Formula; Symmetry; Case; measured; Method; Computed energy band gap [eV]
AgP2BiSe6; R-3, #148; isolated sheet, number of layers: 1; bulk AgP2BiSe6 (R-3): band gap 1.44 eV (single crystal, optical transmission); HSE06@PBE; 2.5
ordered AlP0.2As0.8; I-4, #82; -; -; HSE06@PBE; 2.1
MoSeTe; R3m, #160; isolated sheet, 3L; -; HSE06@PBE; 0.6
SnGe2SeTe2(010); Cm, #8; t_film = 6.3 Å; -; HSE06@PBE; 1.2